DFT results

With LDA, we obtain for MoReS$_2$Te$_2$ (P3m1) ((0001) biaxial strain, ε = -1%) a density of states within about 0.2 eV of the Fermi level of 0.401 states/eV per atom. Calculations on MnNiAsBr (P3m1) (at 16 GPa) with GGA-PBE yield a density of states within about 0.2 eV of the Fermi level of 0.444 states/eV per atom, a mean Fermi velocity of 2.987 10⁵ m/s, a spin polarisation near the Fermi level of 34.90 % and a largest spin moment on one atom of 3.213 μB. With GGA-PBEsol, we obtain for NiCoGe$_2$ (Pmc2$_1$) a density of states within about 0.2 eV of the Fermi level of 0.397 states/eV per atom. With r²SCAN, we obtain for ordered Sn$_{0.5}$Si$_{0.125}$Ge$_{0.375}$ (P3m1) a density of states within about 0.2 eV of the Fermi level of 0.016 states/eV per atom. Calculations on MnTe (Fm$\bar{3}$m) with LDA (remark: not the ground state) yield a density of states within about 0.2 eV of the Fermi level of 0.641 states/eV per atom, a mean Fermi velocity of 5.552 10⁵ m/s, a spin polarisation near the Fermi level of -28.61 %, a shear modulus (Hill average) of 37.70 GPa, a Young's modulus (Hill average) of 92.51 GPa and an elastic constant C11 of 137.5 GPa. Experiment gives MnTe (F-43m) a Young's modulus of 34 GPa (film, nanoindentation on the). Calculations on beta-MoGe$_2$ (I4/mmm) ((001) biaxial strain, ε = +1%) with GGA-PBEsol yield a density of states within about 0.2 eV of the Fermi level of 0.219 states/eV per atom, a mean Fermi velocity of 3.906 10⁵ m/s, an energy relative to the unstrained cell of 3.520 meV/atom and a mean in-plane stress, positive in tension of 3.905 GPa. Calculations on Zr3Co3Ge2Si (P-6) (on the lattice of Ti3Co3Ge2Si) with RPBE yield a density of states within about 0.2 eV of the Fermi level of 0.661 states/eV per atom. Calculations on Sb (Im-3m) with GGA-PBE yield a density of states within about 0.2 eV of the Fermi level of 0.641 states/eV per atom and a mean Fermi velocity of 14.00 10⁵ m/s. With GGA-PBEsol, we obtain for rock-salt GaAs (Fm$\bar{3}$m) a density of states within about 0.2 eV of the Fermi level of 0.543 states/eV per atom, a mean Fermi velocity of 9.713 10⁵ m/s and an energy relative to the zinc blende structure of 267.6 meV/atom. Calculations on Al$_5$Ag$_2$Co (P$\bar{3}$m1) (under uniaxial strain of +1.6% in the [0001] direction) with MS2 yield a density of states within about 0.2 eV of the Fermi level of 0.377 states/eV per atom, a spin polarisation near the Fermi level of -16.10 % and a largest spin moment on one atom of 1.137 μB. With GGA-PBEsol, we obtain for InAgLi$_2$ (F$\bar{4}$3m) a density of states within about 0.2 eV of the Fermi level of 0.318 states/eV per atom, a mean Fermi velocity of 10.42 10⁵ m/s, a Drude plasma energy (mean over directions) of 7.441 eV and a resistivity times mean free path, ρλ (mean over directions) of 9.595 10⁻¹⁶ Ω m². With LDA (VWN), we obtain for CdSe (Fm-3m) (remark: doubtful) a density of states within about 0.2 eV of the Fermi level of 0.241 states/eV per atom. Calculations on VTi$_4$C$_5$ (R$\bar{3}$m) with GGA-PBEsol yield a density of states within about 0.2 eV of the Fermi level of 0.250 states/eV per atom. With r²SCAN, we obtain for CoCu (Cmmm) (at 20 GPa) a density of states within about 0.2 eV of the Fermi level of 0.676 states/eV per atom, a mean Fermi velocity of 4.298 10⁵ m/s, a spin polarisation near the Fermi level of -59.84 % and a largest spin moment on one atom of 1.767 μB. With GGA-PBEsol, we obtain for hexagonal InNi$_2$ (remark: doubtful) a density of states within about 0.2 eV of the Fermi level of 0.616 states/eV per atom. Calculations on BiAuO$_2$ (P4mm) with PBE+U+D3 (remark: doubtful) yield a density of states within about 0.2 eV of the Fermi level of 0.159 states/eV per atom.